{"formula": "PrGaO3 (praseodymium orthogallate)", "sg": "Pnma, #62", "xc": "r2SCAN", "rigidity modulus [GPa]": 90, "Young's modulus of elasticity [GPa]": 231}
{"formula": "NiPt2SnSb2", "sg": "P63/mmc, #194", "xc": "r2SCAN", "rigidity modulus [GPa]": 43, "Young's modulus of elasticity [GPa]": 116}
{"formula": "CaTh(PO4)2", "sg": "Pmmn", "xc": "r2SCAN", "rigidity modulus [GPa]": 46, "Young's modulus of elasticity [GPa]": 121}
{"formula": "Sr6Bi2Te3", "sg": "C2/m, #12", "xc": "r2SCAN+rVV10", "rigidity modulus [GPa]": 15, "Young's modulus of elasticity [GPa]": 37}
{"formula": "Sc2In(AsO4)3", "sg": "Imma", "xc": "r2SCAN", "rigidity modulus [GPa]": 71, "Young's modulus of elasticity [GPa]": 186}
{"formula": "Tb6Zr6N11", "sg": "C2/m, #12", "xc": "r2SCAN", "rigidity modulus [GPa]": 131, "Young's modulus of elasticity [GPa]": 320}
{"formula": "Li2Sr2Sn2Te5", "sg": "P-3m1, #164", "xc": "r2SCAN+rVV10", "rigidity modulus [GPa]": 23, "Young's modulus of elasticity [GPa]": 58}
{"formula": "BiAlO4", "sg": "P-421m, #113", "xc": "r2SCAN", "rigidity modulus [GPa]": 94, "Young's modulus of elasticity [GPa]": 241}
{"formula": "Zr8O7NS8", "sg": "P-4m2", "xc": "r2SCAN", "rigidity modulus [GPa]": 84, "Young's modulus of elasticity [GPa]": 217}
{"formula": "YPt4Zn", "sg": "F-43m", "xc": "PBEsol", "rigidity modulus [GPa]": 60, "Young's modulus of elasticity [GPa]": 163}
{"formula": "Sm2O3", "sg": "P-3m1", "xc": "r2SCAN", "rigidity modulus [GPa]": 51, "Young's modulus of elasticity [GPa]": 136, "experimental value": "Sm2O3 (C2/m): shear modulus = 54.8 GPa (polycrystal, room-temperature moduli extrapolated linearly to zero porosity), Young's modulus = 150 GPa (polycrystal, fit of published measurements to zero porosity and 0 degC)"}
{"formula": "CaY2Rh2GeSi2", "sg": "Cmcm", "xc": "r2SCAN", "rigidity modulus [GPa]": 61, "Young's modulus of elasticity [GPa]": 151}